Computed values

Within r2SCAN+rVV10, In2TeS5 (P21/c) is found to have a calculated bandgap of 1.59 eV. Within r2SCAN+rVV10, CsRb2AuPb2Sn2 (Pmmn) is found to have a calculated bandgap of 0.84 eV. YCoAl4 (#63) was studied in r2SCAN meta-GGA, where its calculated bandgap equals 0.00 eV. Within HSE06 hybrid DFT, osmium(V) chloride (#2) is found to have a calculated bandgap of 1.82 eV. CsHgBr3 (#167) was studied in HSE06 hybrid DFT, where its calculated bandgap equals 0.00 eV. In the lab, CsHgBr3 (trigonal noncentrosymmetric, P32) shows a band gap of 3.0 eV (powder, UV-vis diffuse reflectance). Zn2InSbN4 (I-4) was studied in HSE06 hybrid DFT, where its calculated bandgap equals 1.19 eV. Within r2SCAN+rVV10, Mg2Ti2Se5 (#1) is found to have a calculated bandgap of 0.00 eV. HfZr2 (P63/mmc) was studied in r2SCAN meta-GGA, where its calculated bandgap equals 0.00 eV. Experimentally, HfZr2 (phase not stated) has a band gap of 0 eV (a metal, no gap). K3SbTe4 (#217) was studied in r2SCAN+rVV10, where its calculated bandgap equals 0.54 eV. Within HSE06 hybrid DFT, CaSeO4 (Pbcn) is found to have a calculated bandgap of 4.25 eV. tungsten(IV) sulfide (#187) was studied in DD-r2SCANH with spin-orbit coupling, where its calculated bandgap equals 1.88 eV. Experiment gives WS2 (P-6m2) an optical gap of 2.0 eV (film, 1 layer, photoluminescence). Within LAK, Sr2Mg3ZnP4 (C2/m) is found to have a calculated bandgap of 1.83 eV. BaNi2Al (#59) was studied in r2SCAN meta-GGA, where its calculated bandgap equals 0.00 eV. Within HSE06 hybrid DFT, Ba2AgO3 (Immm) is found to have a calculated bandgap of 1.25 eV. Within r2SCAN+rVV10, FeHfNS2 (C2/m) is found to have a calculated bandgap of 0.53 eV. Within r2SCAN+rVV10, YNiTiS5 (#2) is found to have a calculated bandgap of 0.21 eV. Ba3BiP (#62) was studied in r2SCAN+rVV10, where its calculated bandgap equals 0.97 eV. Within HSEsol, CsPaSe3 (#62) is found to have a calculated bandgap of 2.37 eV. scheelite-type ScVO4 (I41/a) was studied in r2SCAN meta-GGA, where its calculated bandgap equals 2.77 eV. In experiments on ScVO4 (I41/amd), the optical gap is 3.49 eV (77 K, lowest band of the luminescence excitation spectrum). Within r2SCAN meta-GGA, Si3BN5 (P3) is found to have a calculated bandgap of 3.88 eV. Within HSE06 hybrid DFT, CsTaS4 (#4) is found to have a calculated bandgap of 2.18 eV. ordered Cs0.75Rb0.25Au (#229) was studied in r2SCAN meta-GGA, where its calculated bandgap equals 0.84 eV. Cs8CrAs14O4 (#5) (start: HSE06) was studied in GW (G0W0@HSE06), where its calculated bandgap equals 2.22 eV. Ti3Sn (#223) was studied in r2SCAN meta-GGA, where its calculated bandgap equals 0.00 eV. Within r2SCAN+rVV10, Sn(OH)Br (#55) is found to have a calculated bandgap of 2.59 eV. Within r2SCAN+D4, diarsenic triselenide (#12) is found to have a calculated bandgap of 0.16 eV. In the lab, As2Se3 (amorphous) shows an optical gap of 1.76 eV (300 K, liquid quenched). zircon-type yttrium chromate(V) was studied in r2SCAN meta-GGA, where its calculated bandgap equals 0.00 eV. Within r2SCAN meta-GGA, Li3Ti3SbTe4 (#160) is found to have a calculated bandgap of 0.00 eV. Mg4CoFe10O20 (#88) was studied in HSE06 hybrid DFT, where its calculated bandgap equals 2.68 eV. Within r2SCAN meta-GGA, Cs3OsO6 (#194) is found to have a calculated bandgap of 1.48 eV. WBC (#62) was studied in r2SCAN meta-GGA, where its calculated bandgap equals 0.00 eV. Within HSE06 hybrid DFT, BiNbReO6 (#33) is found to have a calculated bandgap of 2.25 eV.